First-principles data

DFT (PBEsol) gives the scandium gallium aluminum nitride ScGa2AlN4 in Pm, no. 6 (remark: doubtful: it includes the strain energy of another functional's geometry) a ΔH_f of -1.01 eV atom⁻¹.

PBEsol0 gives Al2NP in Pmc2_1, no. 26 a calculated direct gap E_g,dir of 2.172 eV.

r2SCAN meta-GGA predicts that the potassium chromium oxide K2Cr9O19 in C2/m, no. 12 has a maximum local spin moment of 2.380 μ_B.

DFT (PBEsol) predicts that Pb2ZrTiO6 in Pmm2 (remark: doubtful) has a m_e* of 0.99 m_e.

DFT (PBE) predicts that C14 Ni3Nb2Si has a maximum local spin moment of 0.050 μ_B.

MACE-MPA-0+D3(BJ) (machine-learned potential) predicts that MoWSe2Te2 in P-6m2, no. 187 ((0001) in-plane biaxial strain of +0.5%) has an energy relative to the unstrained structure of 0.541 meV per atom and a mean in-plane stress σ_∥ (positive = tensile) of 0.770 GPa.

DFT (PBEsol) gives NbLi intermetallic in Pm-3m, no. 221 a density of 5.610 g/cm^3, a mean distance to the closest neighbouring atom of 2.678 Å, a cell parameter a of 3.092 Å and an average nearest-neighbor distance at the 8-coordinate Li site of 2.678 Å.

As measured, Ti3Ga (P63/mmc) has a volume of 16.54 Å³/atom (diffraction). PET-OMat-S (machine-learned potential) gives Ti3Ga intermetallic in I4/mmm, no. 139 a mean atomic volume of 16.4 Å^3/atom.

r2SCAN meta-GGA gives cubic KCdF3 in Pm-3m (at 12 GPa) a cell parameter a of 4.196 Å, a density of 4.687 g/cm^3, a mean distance to the closest neighbouring atom of 2.272 Å, a shortest K–X distance (X in the first shell) of 2.967 Å, a distance from K to its farthest first-shell neighbor of 2.967 Å and a ΔV/V of -12.43 %.

DFT (PBE) predicts that In4N3As in Pmm2, no. 25 has a near-Fermi-level density of states (DOS, window half-width ≈ 0.2 eV) of 0.107 states/eV per atom.

When AgLaOS (P4/nmm) is measured, the volume is 18.74 Å³/atom (diffraction). PBE+D3(BJ) predicts that AgLaOS in P3m1, no. 156 has a mean atomic volume of 22.0 Å^3/atom.

DFT (PBEsol) predicts that ε-SnAg3 in Pmmn, no. 59 has a near-Fermi-level density of states (DOS, window half-width ≈ 0.2 eV) of 0.262 states/eV per atom.

DFT (PBE) gives Sn3Ge3N8 in R-3m a calculated E_g of 0.25 eV.

r2SCAN meta-GGA gives calcite-type ZnCO3 ((0001) in-plane biaxial strain of +1.6%) (remark: doubtful: two programs disagree under PBEsol) a harmonic mean of the directional hole effective masses of 1.692 m_e.

In experiments on Ni (Fm-3m), the ordered moment is 0.62 μB (for Ni, neutron scattering). DFT-LDA gives Ni in Fm-3m, no. 225 a near-Fermi-level density of states (DOS, window half-width ≈ 0.2 eV) of 1.776 states/eV per atom, a Fermi-surface average of v_F of 2.698 10⁵ m/s, a spin polarisation of the electronic states near the Fermi level of -79.51 % and a maximum local spin moment of 0.638 μ_B.

rVV10 gives WSeTe in Cm, no. 8 ((001) in-plane biaxial strain of -0.8%) a mean atomic volume of 23.7 Å^3/atom.

DFT (PBEsol) gives Ga2In3P2As3 in R3m, no. 160 a mean atomic volume of 24.9 Å^3/atom.

DFT-LDA gives ordered ZnS0.5Se0.5 in P-4m2, no. 115 a ΔE (vs. P3m1 phase) of -7.27 meV per atom.

DFT (PBE) predicts that GaAl2SbAs2 in I-4m2 (at 6 GPa) has a m_e* of 0.35 m_e.

DFT (PBEsol) gives Ga3P2Sb in P3m1 (on the lattice of In3P2Sb) a bulk modulus B of 19 GPa.

r2SCAN+rVV10 gives the platinum palladium silicide PtPdSi in F-43m, no. 216 ((001) in-plane biaxial strain of +3%) a calculated E_g of 0.00 eV.

r2SCAN+rVV10 predicts that ordered WS1.25Te0.75 in Pm, no. 6 has a harmonic mean of the directional hole effective masses of 0.743 m_e.

Experiment gives GaAs (F-43m) a bulk modulus of 75.4 GPa (single crystal, 298 K, from single-crystal elastic constants). DFT-LDA predicts that zinc-blende GaAs in F-43m has a bulk modulus B of 74 GPa.

DFT (PBEsol) predicts that SiO2 in Ima2, no. 46 ((001) in-plane biaxial strain of +1.6%, no out-of-plane cell relaxation) (remark: doubtful) has a harmonic mean of the directional hole effective masses of 5.186 m_e.